Compound & Symmetry & experimental value & Functional & Remark & Volume [Å³/atom] \\
\hline
NaGaSi2O6 clinopyroxene & - & volume = 10.43 Å³/atom (295 K, diffraction) & DFT (PBE) & - & 11 \\
ordered Sc0.5Ga0.5N & P3m1, trigonal & - & PET-OMAD-S (machine-learned potential) & - & 13 \\
K4Se3S3 & P1 & - & PET-MAD-S 1.6 (machine-learned potential) & - & 30 \\
BaPbTi2O6 & Pmm2, orthorhombic & - & PBE+U & doubtful: it relaxed to a cell whose proportions differ from the given one's by over 8% & 13 \\
Bi4Se4I3Br & Pm, monoclinic & - & r2SCAN meta-GGA & - & 34 \\
beta-cristobalite SiO2 & I-42d, tetragonal & SiO2 (P3121): volume = 12.56 Å³/atom (diffraction) & rigid-ion Morse (force field) & doubtful & 17 \\
ordered Hf0.75Zr0.25Mn2 & P3m1, trigonal & - & SevenNet-0 (machine-learned potential) & - & 14 \\
SnC & C2/m, monoclinic & - & DFT (PBE) & - & 17 \\
rock-salt PbTe & Fm-3m, cubic & volume = 29.18 Å³/atom (diffraction) & DFT (PBEsol) & - & 33 \\
ZnSiO3 & C2/m & ZnSiO3 (C2/c): volume = 11.05 Å³/atom (diffraction) & rigid-ion Morse (force field) & doubtful: it relaxed to a cell whose proportions differ from the given one's by over 8% & 11 \\
AlInGaAs3 & Cc, monoclinic & - & GFN1-xTB (tight binding) & - & 24 \\
CSi5 & C2/m, monoclinic & - & DFT (PBE) & - & 17 \\
CuPt-ordered InGaP2 & R3m & - & DFT (PBE) & - & 24 \\
In5GaAl2P6As2 & Cm, monoclinic & - & SevenNet-l3i5 (machine-learned potential) & - & 25 \\
ordered InP0.5As0.5 & R-3m, rhombohedral & - & PET-OMat-S (machine-learned potential) & - & 22 \\
B2 TiFe & - & volume = 13.18 Å³/atom (diffraction) & EAM (force field) & - & 14 \\
rock-salt MgO & - & volume = 9.34 Å³/atom (296 K, diffraction) & DFT-LDA & - & 9 \\
TiSiO4 & Cmmm, orthorhombic & - & DFT (PBEsol) & - & 9 \\
Cd4SeSTe2 & Pm, monoclinic & - & Stillinger-Weber (force field) & - & 30 \\
Sr2PdO3 & Immm & volume = 15.10 Å³/atom (diffraction) & r2SCAN meta-GGA & - & 15 \\
brookite TiO2 & - & volume = 10.72 Å³/atom (diffraction) & Buckingham (force field) & - & 11 \\
ordered Cd0.8Hg0.2Te & Imm2, orthorhombic & - & r2SCAN meta-GGA & - & 35 \\
In4Ga3AlN8 & Pm, monoclinic & - & PET-MAD-S 1.6+D3(BJ) (machine-learned potential) & - & 13 \\
rock-salt InSe & Fm-3m & - & PBE+D3(BJ) & - & 25 \\